Simulation summary

Task: estimate the r2SCAN result for the (11-20) surface of ScGaO3 [R3c] (5.2 Å film) (remark: doubtful: it includes the strain energy of another functional's geometry).
Answer: E_surf 1.44 J m⁻²

Task: estimate the r2SCAN+rVV10 result for a (010) slab of orthorhombic TiTaO₄ [Cmmm] (13.5 Å film) (remark: doubtful: it includes the strain energy of another functional's geometry).
Answer: E_surf 0.81 J m⁻²

Q: What does PBEsol give for orthorhombic K₂PdBrCl₃ [Amm2]?
A: The electron effective mass is 0.89 mₑ.

Q: What does PBEsol give for a (010) slab of monoclinic Hg₃S₂Se [Cm] (6.3 Å film)?
A: The ⟨dNN⟩ is 2.512 angstrom, the slab thickness between the outermost nuclei is 4.676 angstrom and the closest atom–atom distance is 2.466 angstrom.

Task: estimate the PBE result for a (010) slab of monoclinic Ga₃AlS₆ [Cm] (7.3 Å film) (remark: doubtful: the cells may differ in a second way, such as a distortion that only some of them made, so their differences needn't come from the stated change).
Answer: EA 4.06 eV

Q: What does PBE give for hexagonal-diamond germanium?
A: The a-axis length is 4.063 angstrom, the unit-cell parameter c is 6.697 angstrom, the D_calc is 5.038 g/cm3, the ⟨dNN⟩ is 2.492 angstrom and the closest contact distance among atoms other than hydrogen is 2.492 angstrom.
Experiment gives Ge (P63/mmc) a = 3.986, c = 6.577 Å (nanostructure, synchrotron X-ray diffraction). Experiment gives Ge (α, Fd-3m) a density of 5.32 g/cm³.

Q: What does PET-OMat-S (machine-learned potential) give for substitutional Se on the Te site in rhombohedral SnPbTe₂ [R-3m] (1 in 14)?
A: The substitution energy E_sub is -0.25 eV.

Q: What does PBEsol give for substitutional Mn on the Co site in cubic Fe₇Co [Im-3m] (1 in 4)?
A: The density of states within about 0.4 eV of the Fermi energy is 0.919 states/eV per atom, the DOS spin polarization near EF is 25.02 %, the total magnetic moment per cell is 68.08 μB and the maximum site-projected spin moment is 2.308 μB.

Task: estimate the MACE-MPA-0 (machine-learned potential) result for a neutral Mo vacancy in TaMoN2 [P-3m1] (36-atom cell, from the pure elements).
Answer: E_form 0.38 eV

Task: estimate the r2SCAN result for substitutional N on the O site in monoclinic NaO₄I [C2/c] (1 in 16).
Answer: total magnetic moment per cell 1 μB

Q: What does PBEsol give for a (100)-oriented film of PdNi₅ (about 8 Å thick ({110} on the underlying cubic axes), with Mn for the outermost Ni)?
A: The density of states within about 0.2 eV of the Fermi energy is 0.884 states/eV per atom, the DOS spin polarization near EF is -52.91 % and the maximum site-projected spin moment is 3.611 μB.

Q: What does PBE give for a neutral Ag vacancy in AgGaSbCl [R3m] (28-atom cell)?
A: The average outward relaxation of the first-neighbor shell around the defect is 0.048 angstrom and the greatest distance moved by any host atom is 0.303 angstrom.

Q: What does HSE06 give for a sheet of In3Al2GaS6 (remark: doubtful: it includes the strain energy of another functional's geometry)?
A: The mixing enthalpy ΔH_mix with respect to InGaS₂ and InAlS₂ in the same 2D structure is -4.036 meV/atom.

Q: What does PBE+D3(BJ) give for monoclinic W₂Re₂S₇Se [Pm]?
A: The average volume per atom is 17.5 Å^3/atom.

Q: What does revPBE give for a (100) slab of tetragonal Ca₂Au₂Pb [P4/mbm] (11.9 Å film) (remark: doubtful)?
A: The density of states within about 0.2 eV of the Fermi energy is 0.489 states/eV per atom.

Task: estimate the PBEsol result for substitutional Ga on the Sn site in tetragonal Cd₂SnS₂Se [I4mm] (1 in 5).
Answer: substitution energy E_sub -0.13 eV

Task: estimate the r2SCAN result for a (100) slab of rutile stannic oxide (9.7 Å film).
Answer: E_vac − E_VBM 8.44 eV
Experiment gives SnO2 (rutile, P42/mnm) an ionisation energy of 8.5 eV.

Task: estimate the rigid-ion Morse (force field) result for a (001) slab of anatase-type zirconium oxide (8.0 Å film).
Answer: E_surf 1.69 J m⁻²
When ZrO2 (monoclinic, P21/c) is measured, the mean surface energy is 2.9 J/m² (surface enthalpy, hydrated surface, averaged over facets, calorimetry on nanoparticles).

Q: What does LDA give for WRu3O8 [R-3]?
A: The density of states within about 0.4 eV of the Fermi energy is 0.594 states/eV per atom.

Task: estimate the PET-MAD-S 1.6 (machine-learned potential) result for trigonal K₃Mg₂CdF₉ [P-3m1].
Answer: average volume per atom 13.8 Å^3/atom

Q: What does HSE06@PBE give for a sheet of SnGeS2Se2 [Pm] (2 layers)?
A: The calculated direct gap Eg,dir is 0.921 eV.

Q: What does PBE+D3(BJ) give for hexagonal indium(II) sulfide [P6₃/mmc]?
A: The calculated direct gap Eg,dir is 0.776 eV.
Experimentally, InS (β, orthorhombic) has a smallest direct gap of 2.58 eV.

Task: estimate the PBEsol result for HfTiO4 [C2].
Answer: average volume per atom 12.6 Å^3/atom

Q: What does PBEsol give for a (11-20) slab of trigonal InGaAs₂ [P3m1] (8.3 Å film)?
A: The calculated Eg is 1.23 eV.
Measurements on Ga0.5In0.5As (alloy) find a band gap of 0.8 eV (polycrystal, 100 K, direct, n = 5e16 to 2.5e18 cm-3, photoconductivity).